Calculated properties

compound	space group	system	functional	remark	result	experiment
Mn2AlSi	No. 123	(110) facet, 4.1 Å thick layer	DFT (LDA)	-	work function φ 4.8 eV	-
La2Ni3IrGe4	No. 99	neutral Ni vacancy (V_Ni) (4-fold site), 30 atoms per supercell, pure elements as reference	hybrid DFT (HSE06)	doubtful: it includes the strain energy of another functional's geometry	ΔEf 1.0 eV	-
Cu2HfSeS2	P21/m	-	PET-MAD-S 1.6 (machine-learned potential)	-	mean atomic volume 20 A^3/atom	-
La8RuIrPt2	No. 10	-	HSEsol	-	density of states within about 0.4 eV of the Fermi energy 0.674 states/eV per atom	-
ScZrIn	-	(100) film, about 8 Å thick	hybrid DFT (HSE06)	-	work function φ 3.0 eV	-
Na3CrH6	R-3	Mn substituting for Cr, 1 in 7	PBEsol+SOC	-	net spin magnetisation per cell 20 Bohr magnetons; max. atomic spin moment ms 2.829 Bohr magnetons; largest absolute orbital contribution to an atom's magnetic moment 0.015 Bohr magnetons	-
TiTaW2	No. 164	neutral W vacancy (V_W) (next to 4 Ti and 4 W), 36 atoms per supercell, pure elements as reference	hybrid DFT (HSE06)	doubtful: it includes the strain energy of another functional's geometry	ΔEf 4.1 eV	-
YGaGe	No. 156	neutral antisite Ga on the Ge sublattice (Ga_Ge), 24 atoms per supercell, pure elements as reference	PET-OMat-S (machine-learned potential)	-	ΔEf -0.2 eV	-
Cu2InAlSe4	I-42m	Tl substituting for In, 1 in 4	r2SCAN50	-	calculated largest gap near EF 3.173 eV; calculated gap between the highest occupied and lowest unoccupied levels 3.173 eV	-
Ba5Sr4Ca4	P-1	-	DFT (r2SCAN)	-	cell parameter a 4.983 Å; b-axis lattice constant 12.28 Å; c 12.28 Å	-
WSSe	No. 187	-	HSE06+D3(BJ)	-	calculated band gap 1.2 eV	WSSe (P3m1): optical gap = 1.89 eV (film, 1 layer, 4 K, reflectance contrast and photoluminescence)
TiGeTe4	-	neutral antisite Te on the Ti sublattice (Te_Ti) in a sheet, supercell of 36 atoms	HSEsol+SOC	doubtful	EA 3.9 eV	-
La2NiAgZn	No. 11	(001) facet, 6.9 Å thick layer	DFT-PBEsol	-	specific surface energy 0.8 J m⁻²	-
Cs2TlVSe4	No. 121	(100) facet, 12.7 Å thick layer	hybrid DFT (HSE06)	-	average nearest-neighbour interatomic distance 2.700 Å; film thickness t from the outermost nuclear positions 11.08 Å; shortest interatomic distance d_min 2.256 Å	-
NbPt2	No. 71	(100) facet, 7.0 Å thick layer	hybrid DFT (HSE06)	-	density of states within about 0.2 eV of the Fermi energy 0.630 states/eV per atom	-
WAl12	No. 204	La incorporated on the W sublattice (La_W), 1-in-4 replacement	DFT (r2SCAN)	-	ΔE_sub 4.1 eV	-